First-principles data

Compound & Symmetry & System & lab value & Theory & Remark & Calculated bandgap [eV] \\
\hline
Ba$_2$Li$_6$In & P$\bar{3}$m1 & -1.5% axial strain in the [0001] direction & - & r2SCAN+D3(BJ)-ATM & - & 0.00 \\
C8H10FNO & P-1 & - & - & HSE06+D3 & - & 4.13 \\
Ga$_6$O & R$\bar{3}$m & - & - & LDA & - & 0.00 \\
HgTa$_2$O$_6$ & P4$_2$/mnm & - & - & HSE06 & - & 3.94 \\
Ga$_2$SeTe$_2$ & R3m & in the Sb$_2$SeTe$_2$ lattice & unstrained Ga2SeTe2 (defect zincblende with ordered vacancy planes, F-43m): band gap 1.22 eV (optical transmission and reflectance) & r2SCAN+rVV10 & doubtful: a control may not isolate what it is meant to, or may not be quite as described & 0.00 \\
IrCoAl$_2$ & P4/mmm & (001) in-plane biaxial strain of +1% & - & r2SCAN+SOC & - & 0.00 \\
PbCrF$_6$ & I4/m & - & - & PBEsol+SOC & - & 0.00 \\
MnFeIn & Pnma & - & - & r²SCAN & - & 0.00 \\
Pb5MgSe3Te3 & P3m1 & - & - & LDA & - & 0.42 \\
In$_7$GaSe$_5$S$_3$ & P3m1 & at a pressure of 3 GPa & - & r2SCAN+D3(BJ) & - & 0.87 \\
Be$_3$ZnS$_2$Te$_2$ & P3m1 & - & - & HSE06 & - & 1.72 \\
Mg$_4$Hg$_4$S$_7$Se & P3m1 & - & - & GLLB-SC & - & 1.47 \\
Co$_2$PtNi$_3$ & P3m1 & - & - & PBEsol+DMFT & - & 0.00 \\
dihafnium silicide & I4/mcm & +1.5% axial strain in the [100] direction & - & HSE06 & - & 0.00 \\
GaAlSbAs & Pmm2 & - & - & HSEsol & - & 0.73 \\
RuNi2Al3 & P-3m1 & +1.5% biaxial strain in the (11-20) plane & - & HSEsol & - & 0.00 \\